Task: estimate the PBE result for trigonal CNNb₂Ti₄ in No. 164.
Answer: volume 14.3 A^3/atom

Q: What does SevenNet-l3i5 (machine-learned potential) give for monoclinic AlGa₂InO₆ in No. 8 (-0.8% (001) biaxial strain)?
A: The volume is 11.5 A^3/atom.

Task: estimate the LDA result for monoclinic Ge₇Se₈Sn in No. 8 (+0.8% (001) biaxial strain).
Answer: volume 22.5 A^3/atom

Q: What does PBEsol give for tetragonal HfKLaO₆Sn in No. 99 (+3.6% (001) biaxial strain)?
A: The volume is 14.2 A^3/atom.

Task: estimate the PBEsol result for cubic PY in No. 225.
Answer: volume 22.0 A^3/atom
In the lab, it shows a volume of 22.69 Å³/atom (diffraction).

Q: What does PET-OMat-S (machine-learned potential) give for orthorhombic Nb₃O₈W in No. 65 (+1% (010) biaxial strain)?
A: The volume is 12.6 A^3/atom.

Q: What does PBE give for hexagonal Fe₁₂Pr₂Si₇ in No. 174?
A: The volume is 13.4 A^3/atom.

Q: What does PBEsol give for Nb2Mo5 in Fmmm (+2% uniaxial strain along [100])?
A: The volume is 16.0 A^3/atom.

Task: estimate the PBE+U result for monoclinic Na₂O₁₃V₆ in No. 12.
Answer: volume 11.8 A^3/atom

Q: What does rev-vdW-DF2 give for trigonal PtSe₂Te₄Ti₂ in No. 156?
A: The volume is 25.1 A^3/atom.

Q: What does PBEsol give for rhombohedral FOTi in No. 166 (+1% (0001) biaxial strain)?
A: The volume is 10.0 A^3/atom.

Q: What does Stillinger-Weber (force field) give for trigonal HgS₂Zn in No. 156 (-2% (0001) biaxial strain)?
A: The volume is 21.9 A^3/atom.